Simulation summary

1. Ba$_{3}$Ti$_{2}$O$_{7}$ in #44: PBEsol E$_{form}$ -3.15 eV per atom
2. SiNH$_{6}$F in #160, P = 1 GPa: rev-vdW-DF2 E$_{onset}$ (α = 10 μm⁻¹) 6.449 eV, reflectance at 589 nm 5.807 %, n at 589 nm 1.635, extinction coefficient κ (λ = 589 nm) 0.000, n at 193 nm 2.148, extinction coefficient κ (λ = 193 nm) 0.142
3. ordered Ga$_{0.5}$In$_{0.5}$P$_{0.5}$As$_{0.5}$ in #46: PBEsol cell volume per atom 24.0 Å^3/atom
4. La$_{3}$Sc$_{2}$In$_{2}$N$_{7}$ in #139, fixed Y$_{3}$Sc$_{2}$In$_{2}$N$_{7}$ cell: PBEsol N(E) within ~0.4 eV of E$_{F}$ 0.088 states/eV per atom
5. In$_{5}$C$_{3}$N in #186, (10$\bar{1}$0) biaxial strain, ε = +0.75%: PBEsol total energy per atom referenced to zero strain 0.816 meV atom⁻¹, mean in-plane stress σ$_{∥}$ (positive = tensile) 1.235 GPa
6. Nb$_{5}$As in #65: PET-OMat-S (machine-learned potential) Hill-averaged shear modulus G$_{H}$ 33.11 GPa, E$_{Hill}$ 93.11 GPa, Poisson's ratio from the Hill-averaged bulk and shear moduli 0.406, longitudinal sound speed in the polycrystalline material 4.988 km s⁻¹, v$_{t}$ (polycrystal) 1.984 km s⁻¹, θ$_{D}$ from the mean sound velocity 256.6 K
7. RbKMg$_{2}$BiSb in #39: rMS-RPBEl (remark: doubtful: it includes the strain energy of another functional's geometry) E$_{form}$ -0.50 eV per atom
8. melilite-type Sr$_{2}$MnGe$_{2}$OS$_{6}$, antiferromagnetic order between adjacent (100) planes: PBEsol cell volume per atom 22.7 Å^3/atom [experiment: Sr2MnGe2OS6 (P-421m): volume 23.42 Å³/atom (293 K, diffraction)]